* InAl<sub>3</sub>La<sub>4</sub> [C2/m, no. 12]: rev-vdW-DF2 atomic volume 27.6 Å3/atom
* wurtzite indium(III) nitride [P6<sub>3</sub>mc, no. 186]: PBE0 atomic volume 15.4 Å3/atom; vs observed: volume 15.39 Å³/atom (diffraction)
* LiLuCl4 [I41/a]: PET-MAD-S 1.6 (machine-learned potential) atomic volume 21.8 Å3/atom
* Ti<sub>6</sub>C<sub>5</sub>S [C2/m, no. 12], under 6 GPa pressure: r2SCAN atomic volume 10.7 Å3/atom
* delta-tungsten carbide, -1.5% isotropic strain within the (11-20) plane: MS-PBEl atomic volume 10.2 Å3/atom; vs observed: unstrained WC (P-6m2): volume 10.38 Å³/atom (diffraction)
* BaSe<sub>2</sub>O [P-42<sub>1</sub>m, no. 113]: PBEsol atomic volume 24.6 Å3/atom
* InScK<sub>2</sub>O<sub>4</sub> [P-6m2, no. 187], +1% isotropic strain within the (0001) plane: PET-OMat-S (machine-learned potential) atomic volume 14.8 Å3/atom
* Bi<sub>2</sub>MgBa<sub>2</sub> [Cmc2<sub>1</sub>, no. 36], uniaxial strain ε = -0.8% along [010]: PBEsol atomic volume 38.8 Å3/atom
* Sn<sub>2</sub>Si<sub>3</sub> [Imma, no. 74]: MACE-MPA-0 (machine-learned potential) atomic volume 25.9 Å3/atom
* Al<sub>4</sub>Ga<sub>3</sub>In<sub>3</sub>P<sub>6</sub>As<sub>4</sub> [Cm, no. 8]: r2SCAN atomic volume 22.8 Å3/atom
* Bi<sub>4</sub>Ag<sub>2</sub>Mg<sub>2</sub>Sr<sub>3</sub> [P-3m1, no. 164], -1.2% isotropic strain within the (0001) plane: PET-OMat-S (machine-learned potential) atomic volume 31.6 Å3/atom
* AlGa [R-3m], -1.5% biaxial strain in the (0001) plane: PBEsol (remark: doubtful: the k-mesh, or the interpolation on it, may be too coarse) atomic volume 16.6 Å3/atom
* BaHfTa2O8 [P-3m1]: LDA+U atomic volume 17.3 Å3/atom
* Pd9NiAg2 [P4/mmm], -2% biaxial strain in the (001) plane: MACE-MPA-0 (machine-learned potential) atomic volume 15.3 Å3/atom
* monoclinic Y2O3 [C2/m], at 10 GPa: SevenNet-0 (machine-learned potential) atomic volume 13.2 Å3/atom; vs observed: Y2O3 (Ia-3) at ambient pressure: volume 14.91 Å³/atom (diffraction)
* hexagonal Cr₂MoVN₄ [P6̄m2, no. 187], ordering with P6̄m2 symmetry, 18% of pairs unlike: PBEsol atomic volume 8.5 Å3/atom